First-principles data

Br4HgLi2 in I-4; HSE; theoretical band gap: 3.70 eV
ordered PbSe0.5S0.5 in P-4m2, in the Hg2SeS lattice; GGA-PBEsol; theoretical band gap: 0.00 eV [measured: unstrained PbSe0.5S0.5 (alloy, Fm-3m): band gap = 0.33 eV (300 K)]
Ge3O12SiZn4 in Cm; r²SCANh; theoretical band gap: 4.32 eV
AsCuN2 in I-42d, in the CuPN2 lattice; GGA-PBEsol; theoretical band gap: 0.69 eV
1T-PtS2 in P-3m1; M06-SX; theoretical band gap: 1.37 eV [measured: band gap = 0.95 eV (layer-type structure)]
Cu4Zn2SnGeSe8 in C2, at 0.5 GPa; HSE; theoretical band gap: 1.03 eV
Li2HgGeS3Se in P1, P1 order with 50% unlike pairs; mBJ; theoretical band gap: 2.32 eV
AuCd4 in I4/m, on the lattice of AuAg4; WC; theoretical band gap: 0.00 eV
C2Nb4Pb in R-3m; r²SCAN; theoretical band gap: 0.00 eV
CoIrRu4Si2 in P-4m2; GGA-PBEsol; theoretical band gap: 0.00 eV
AuGaTe2 in R-3m; HISS; theoretical band gap: 0.00 eV
CoGeSn2Sr in I4mm; GGA-PBEsol; theoretical band gap: 0.00 eV
β-Sn in I41/amd; GGA-PBEsol; theoretical band gap: 0.00 eV [measured: band gap = 0 eV (a metal, no gap)]
beta-B2Mo; HSE; theoretical band gap: 0.00 eV [measured: B2Mo (phase not stated): band gap = 0 eV (a metal, no gap)]
OP3Zr4 in Cmmm; GGA-PBEsol; theoretical band gap: 0.00 eV
GaSe2Te2TlZn in C2, in the ZnInGaSe2Te2 lattice; HSE03; theoretical band gap: 0.73 eV
Al6Sn5 in R-3c; HSE; theoretical band gap: 0.46 eV
PS2ScSe2 in P1; HSE; theoretical band gap: 1.95 eV
BrClFH3Pb in Pnma, in the SnH3BrClF lattice; HSE06+D3(BJ); theoretical band gap: 4.01 eV
MgSe2Te4Zn5 in P3m1, [1-100] axis strained uniaxially by +1.5%; M06-SX; theoretical band gap: 1.71 eV
Se2TeZn in C2/m, in the HgTeSe2 lattice; sX-LDA; theoretical band gap: 0.40 eV
Co8Fe2Nb in C2/m, +1.8% shear deformation between [010] and [100]; HSE; theoretical band gap: 0.00 eV
Bi4SSeTe4 in P2/m; PBEsol0; theoretical band gap: 1.36 eV
Ga2N7Sc3Y2 in R3m, under biaxial strain of +1.2% in the (0001) plane; r²SCAN+rVV10; theoretical band gap: 0.79 eV